Calculated properties

Crystal, Symmetry, Case, Theory, Remark, Highest zone-center phonon frequency [cm-1], measured
intermetallic NiAuPb2, "P-3m1, no. 164", -3.6% biaxial strain in the (10-10) plane, DFT-PBEsol, without LO-TO splitting, 245, -
Al5As2N2P, "R3m, no. 160", -, DFT-r2SCAN, without LO-TO splitting, 717, -
cadmium mercury zinc sulfide (Cd2HgZnS4), "R3m, no. 160", -, DFT-PBEsol, without LO-TO splitting, 321, -
INa2O6Sc, "R-3, no. 148", -, DFT-PBEsol, without LO-TO splitting, 795, -
Ti4GaGe, P-6m2, on the lattice of Ti4GaSn, DFT-PBEsol, without LO-TO splitting, 280, -
intermetallic Hf2Al, "I4/mmm, no. 139", -, DFT (LDA), without LO-TO splitting, 280, -
AlB3N4, "P-4m2, no. 115", +1.5% uniaxial strain along [110], DFT-r2SCAN, without LO-TO splitting, 1174, -
manganese cobalt germanide (MnCo2Ge), "Fm-3m, no. 225", at 5 GPa, DFT-r2SCAN, without LO-TO splitting, 294, -
Ba4Cd2PSb3, "Cm, no. 8", on the lattice of Ba4Zn2Sb3P, DFT-PBEsol, without LO-TO splitting, 251, -
BiSe, Fm-3m, -, MACE-MPA-0 (machine-learned potential), without LO-TO splitting, 43, "BiSe (P-3m1): highest zone-centre phonon 156 cm⁻¹ (single crystal, Raman at room temperature)"
AgNaPo, "P4/nmm, no. 129", -, DFT-PBEsol, without LO-TO splitting, 135, -
indium aluminum selenide (InAl3Se4), "P6_3mc, no. 186", at 4.5 GPa, rVV10, without LO-TO splitting, 465, -
tetragonal silver cadmium iodide, "I-42m, no. 121", +2.4% biaxial strain in the (100) plane, HISS, without LO-TO splitting, 142, -
SiGe, Amm2, on the lattice of SiSn, DFT (LDA), without LO-TO splitting, 364, "Si0.5Ge0.5 (diamond-type random alloy, Fd-3m): highest zone-centre phonon 490 cm⁻¹ (film, 300 K, Raman scattering)"
magnesium mercury zinc sulfide (MgHgZn2S4), "P-4m2, no. 115", -, PET-OMAD-S+D3(BJ) (machine-learned potential), without LO-TO splitting, 395, -
B2Ga2In3N7, "R3m, no. 160", -, DFT-r2SCAN, without LO-TO splitting, 1237, -